Within DFT-PBE, MnPt2N (I4/mmm) is found to have a density of 15.08 g/cm³, an energy above competing phases of 298 meV/atom, a cohesive energy of 5.06 eV/atom and a states at Fermi level of 0.48 per eV per atom.
LiMoF4 (P2/c) was studied in DFT-HSE06, where its net moment equals 0.0 μB per atom.
Within r²SCAN+U, Sr2CuNiO4 (I4/mmm) is found to have a density of 5.79 g/cm³, an energy above competing phases of 131 meV/atom and a states at Fermi level of 0.06 per eV per atom.
intermetallic MgRh2Pb (Fm-3m, #225) was studied in DFT-r2SCAN, where its net moment equals 0.0 μB per atom.
Within DFT-HSE06, the rubidium manganese aluminum oxide RbMn2AlO6 (P2/m, #10) is found to have a theoretical band gap of 3.7 eV.
Within DFT-r2SCAN, intermetallic LiCa2Cd (Fm-3m, #225) is found to have a density of 2.85 g/cm³, an energy above competing phases of -3 meV/atom, a cohesive energy of 1.91 eV/atom and a states at Fermi level of 0.90 per eV per atom.
Experiment gives Cs2KCrF6 (Fm-3m) a volume of 18.25 Å³/atom (diffraction). elpasolite Cs2KCrF6 was studied in r²SCAN+U+rVV10, where its volume equals 18 Å³ per atom.
Within DFT-r2SCAN, intermetallic Re6Co6Be (R-3m, #166) is found to have a largest atomic moment of 1.77 μB, a magnetisation of 0.80 T, a size of the spin polarisation at Fermi level of 40 % and a lead of parallel spins over the best other order of 6 meV per magnetic atom.